Simulation summary

Within DFT (r2SCAN), La$_{11}$O$_{26}$V$_{4}$ in P$\bar{1}$ is found to have a ΔE$_{f}$ of -3.46 eV atom⁻¹. Within DFT (r2SCAN), the (103) surface of Li2CuO2 in Immm is found to have a surface formation energy of 0.85 J/m2. W5Si3-type pentavanadium trisilicide was studied in Meep, on r2SCAN, where its wire grid polarizer contrast ratio at 193 nm equals 28.0 dB and its transmittance of the wire-grid polariser at a wavelength of 193 nm equals 28 %. Within DFT (r2SCAN), the (001) face of Nb$_{3}$O$_{10}$Sr$_{4}$ in I4/mmm is found to have a surface formation energy of 0.82 J/m2. Ba4InBi4 in P-43n was studied in DFT (r2SCAN), where its computed E$_{gap}$ equals 0.00 eV. Ba$_{5}$Bi$_{3}$F in I4/mcm was studied in r2SCAN+rVV10, where its computed E$_{gap}$ equals 0.79 eV. Ca$_{5}$Cu$_{2}$ in C2/c was studied in DFT (r2SCAN), where its cell volume per atom equals 31.2 Å³ per atom. zircon-type scandium vanadate was studied in r2SCANh, where its high-frequency relative permittivity equals 4.41, its lowest optical phonon frequency at Γ equals 108 1/cm and its frequency of the highest optical mode at the Γ point (LO–TO splitting included) equals 996 1/cm. Al$_{2}$SeSi in I$\bar{4}$2d was studied in DFT (r2SCAN), where its cell volume per atom equals 23.4 Å³ per atom. CaCdO$_{2}$ in P4/mmm was studied in r2SCAN0 (remark: without LO-TO splitting), where its maximum zone-center phonon frequency (no LO-TO splitting) equals 428 1/cm. Mg$_{3}$MoN$_{4}$ in Pmn2$_{1}$ was studied in hybrid DFT (HSE06), where its κ$_{lat}$ (a axis, 300 K, HSE06 BTE) equals 40.07 W/(m K), its lattice thermal conductivity κ$_{b}$ at 300 K from HSE06 BTE calculations equals 33.09 W/(m K), its BTE-predicted c-direction phonon thermal conductivity κ$_{ph}$ at 300 K in HSE06 equals 41.68 W/(m K), its Λ at κ$_{cum}$/κ$_{L}$ = 0.5 (HSE06 phonon BTE, 300 K) equals 147.4 nm, its direction-averaged LTC in the isotopically pure limit at 300 K (phonon BTE at the HSE06 level) equals 41.05 W/(m K) and its proportion of heat-carrying phonon scattering due to 4-phonon interactions at 300 K (Peierls-Boltzmann equation, HSE06 hybrid functional) equals 2.4 %. Au$_{3}$RbSn$_{4}$ in P4/mmm was studied in DFT-PBEsol, where its ρ(300 K) equals 23.8 uOhm cm. Ca$_{3}$LiTe$_{4}$ in Pm$\bar{3}$m was studied in r2SCAN+rVV10, where its bulk modulus B equals 37 GPa. Within hybrid DFT (HSE06), wurtzite-stannite copper zinc germanium sulfide is found to have a computed E$_{gap}$ of 1.80 eV. In the lab, it shows a band gap of 2.0 eV (orthorhombic). Within Boltzmann equation in r2SCAN+rVV10, BaCu$_{2}$Te$_{2}$ in Pnma is found to have a coherence fraction κ$_{C}$/(κ$_{P}$ + κ$_{C}$) at 300 K in vdW-corrected r2SCAN of 38.65 %, a ratio of maximum to minimum directional lattice thermal conductivity at 300 K from the Boltzmann transport equation with the r2SCAN functional of 1.56, a r2SCAN BTE phonon thermal conductivity κ$_{ph}$ in the direction of poorest heat conduction at 300 K of 0.39 W/(m K), an average frequency-normalised phonon broadening at 300 K from r2SCAN including dispersion interactions of 7.8 % and an average κ$_{L}$ at 300 K (BTE, r2SCAN) of 0.50 W/(m K). Measurements on it find a thermal conductivity of 0.9 W/(m K) (α-BaCu2S2 type, 298 K, without added Cu). Cu4Se5S in Pmmn was studied in DFT (r2SCAN), where its ΔE$_{f}$ equals -0.11 eV atom⁻¹. Within r2SCAN+rVV10, from the Fermi surface, Pd3Bi2S2 in I213 is found to have an average Drude plasma frequency of 3.45 eV. Within r2SCANh, Ba2SrTeO6 in R-3 is found to have a cell volume per atom of 15.8 Å³ per atom. delta′-strontium metasilicate was studied in DFT (r2SCAN), where its largest principal value of the r2SCAN BTE lattice thermal conductivity tensor at 300 K equals 2.41 W/(m K). Within r2SCAN+rVV10, Ba$_{2}$LiRh in R3m is found to have a ΔE$_{f}$ of -0.12 eV atom⁻¹. rhombohedral bismuth selenide was studied in rev-vdW-DF2, where its cell volume per atom equals 29.1 Å³ per atom. In experiments on it, the volume is 28.38 Å³/atom (diffraction). Within DFT (r2SCAN), ζ-dimanganese nitride in Pbcn is found to have a bulk modulus B of 111 GPa. Within r2SCAN+rVV10, AsGeSe in Pnna is found to have a cell volume per atom of 25.7 Å³ per atom. Experimentally, it has a volume of 24.94 Å³/atom (diffraction). Within DFT (r2SCAN), Ag2CdGeS4 in Pmn21 is found to have a computed E$_{gap}$ of 1.08 eV. As measured, Ag2CdGeS4 (Pna21) has an optical gap of 2.32 eV (at an unstated temperature, by diffuse reflectance spectroscopy). Within Meep, on r2SCAN, Sm-type yttrium is found to have a wire grid polarizer contrast ratio at 365 nm of 22.7 dB and a transmittance of the wire-grid polariser at a wavelength of 365 nm of 67 %. Within Boltzmann equation in r2SCAN, Ga$_{5}$Nd$_{3}$O$_{14}$Si in P3 is found to have a wave-like tunneling fraction of the lattice thermal conductivity at 300 K from the Boltzmann transport equation with r2SCAN of 65.11 %, a ratio of maximum to minimum directional lattice thermal conductivity at 300 K from the Boltzmann transport equation with the r2SCAN functional of 1.43, a r2SCAN BTE phonon thermal conductivity κ$_{ph}$ in the direction of poorest heat conduction at 300 K of 0.93 W/(m K), a mean relative phonon linewidth at 300 K (BTE, r2SCAN) of 6.61 % and a r2SCAN direction-averaged lattice thermal conductivity κ$_{L}$ at 300 K of 1.06 W/(m K). Within hybrid DFT (HSE06), Li3OCl in Pm-3m is found to have a computed E$_{gap}$ of 6.43 eV. C$_{3}$Nb$_{2}$Sc in Pnma was studied in r2SCAN, from the optical spectrum, where its intraband plasma frequency equals 4.11 eV. Nd₃FeO₆ in Cmc2₁, No. 36 was studied in DFT (r2SCAN) (remark: 4f moments left out), where its magnetic moment per atom equals 0.50 μB per atom. Within hybrid DFT (HSE06), Ge$_{2}$K$_{2}$O$_{7}$Pb$_{2}$ in P$\bar{3}$ is found to have a computed smallest direct band-gap energy E$_{g}$,dir of 4.38 eV. Within hybrid DFT (HSE06), AlCdGaSe$_{4}$ in I$\bar{4}$ is found to have a magnetic moment per atom of 0.00 μB per atom. Within DFT (r2SCAN), TbNbRu2 in P4/mmm is found to have a TDDFT absorption depth at 30.4 nm of 9.0 nm, a TDDFT absorption depth at 58.4 nm of 9.7 nm, a R(30.4 nm) from TDDFT of 3.76 % and a R(58.4 nm) from TDDFT of 7.7 %.